DFT results

Cu3Mg(OH)6Cl2 (P-3m1) was studied in DFT-PBEsol, where its energy of formation equals -1.1 eV per atom.
chalcopyrite AgGaSe2 (I-42d) was studied in r2SCAN+rVV10, where its energy of formation equals -0.5 eV per atom. Measurements on AgGaSe2 (I-42d) find a formation enthalpy of -239.4 kJ/mol (298 K, EMF).
Within PBE0, H-form phosphorus pentoxide is found to have an energy of formation of -2.0 eV per atom. In the lab, it shows a formation enthalpy of -713.2 kcal/mol (hexagonal (H form), 298 K).
thallium(I) telluride (C2/c) was studied in rev-vdW-DF2, where its energy of formation equals -0.3 eV per atom. As measured, it has a formation enthalpy of -19.2 kcal/mol (298 K).
Within PBE0, AgAuTe4 (P2/c) is found to have an energy of formation of -0.1 eV per atom.
IrO2 (P42/mnm) was studied in r2SCAN, corrected for spin-orbit coupling, where its energy of formation equals -1.0 eV per atom. As measured, IrO2 (P42/mnm) has a formation enthalpy of -241.5 kJ/mol (298 K).
palladium(II) selenide (P42/mbc) was studied in vdW-DF2, where its energy of formation equals -0.3 eV per atom.
Within DFT-PBEsol, K2EuSiSe5 (P21/c) is found to have an energy of formation of -1.1 eV per atom.
Within HSE06, corrected for spin-orbit coupling, Rh2VSn (I4/mmm) is found to have an energy of formation of -0.8 eV per atom.
Within PET-OMat (a learned potential that was trained on PBE), at its own relaxed structure and not DFT's, cubic perovskite barium titanate is found to have an energy of formation of -3.1 eV per atom. In the lab, BaTiO3 (P4mm) shows a formation enthalpy of -1660 kJ/mol (298 K, Barin's thermochemical tables).
AlI3 (P21/c) was studied in optB86b-vdW, where its energy of formation equals -0.6 eV per atom. In experiments on it, the formation enthalpy is -311.3 kJ/mol (298 K).
Within HSEsol, chalcopyrite silver aluminum telluride is found to have an energy of formation of -0.5 eV per atom.